Simulation summary

BEEF-vdW run on Sm4GaSbS9 (Aea2) (remark: 4f levels left out) finished: calculated bandgap = 2.28 eV [expt.: band gap 2.23 eV (orthorhombic)]
CAM-B3LYP run on Rb₂AgVS₄ (Fddd), at the r2SCAN+rVV10 geometry finished: calculated bandgap = 5.11 eV
HSE06 hybrid DFT run on calcium carbide (CaC₂) (I4/mmm) finished: calculated bandgap = 2.65 eV
HSE06 hybrid DFT run on wurtzite cadmium sulphide (P6₃mc), at the r2SCAN+rVV10 geometry finished: calculated bandgap = 2.23 eV [expt.: band gap 2.42 eV]
r2SCANh run on sapphire (aluminum oxide), using the r²SCAN-relaxed structure finished: calculated bandgap = 8.06 eV [expt.: band gap 8.8 eV]
HSEsol run on gillespite I (BaFeSi₄O₁₀) finished: calculated bandgap = 4.21 eV
vdW-DF3-opt2 run on sulvanite copper niobium selenide (P4̄3m) finished: calculated bandgap = 1.31 eV [expt.: band gap 2.17 eV (powder, diffuse reflectance edge)]
G0W0@HSE06 run on ilmenite NaBiO3 (R-3), on the r2SCAN structure finished: calculated bandgap = 3.49 eV [expt.: band gap 2.6 eV]
PBEsol with its own U and V run on delta-yttrium(III) sulfide, using the r²SCAN-relaxed structure finished: calculated bandgap = 2.09 eV [expt.: band gap 2.58 eV (monoclinic)]
HSE06 hybrid DFT run on K2Zn(CN)4 (Fd-3m) finished: calculated bandgap = 7.86 eV
HSE06 hybrid DFT run on mullite-type Bi₂Fe₄O₉ finished: calculated bandgap = 3.60 eV [expt.: optical gap 2.13 eV (mullite-type, powder, direct transition, calcined above 873 K, diffuse reflectance)]
DD-r2SCANH with spin-orbit coupling run on yttrium lithium fluoride (LiYF₄) (I4₁/a), using the r²SCAN-relaxed structure finished: calculated bandgap = 13.65 eV [expt.: band gap 10.3 eV (scheelite, single crystal)]